Co3CdN (Pm-3m): calculated and measured properties

Lattice constant a. Calculations give 3.845 Å with DFT (PBE), 3.784 Å with DFT (PBEsol) and 3.82 Å with DFT (r2SCAN). In the lab it is 3.842 Å (diffraction).

Volume. Calculations give 11.16 Å³/atom with DFT (r2SCAN), 11.41 Å³/atom with SevenNet-0 (machine-learned potential), 11.63 Å³/atom with revPBE, 11.42 Å³/atom with PET-OMat-S (machine-learned potential), 11.37 Å³/atom with DFT (PBE), 11.57 Å³/atom with BEEF-vdW and 10.83 Å³/atom with DFT (PBEsol). In the lab it is 11.34 Å³/atom (diffraction).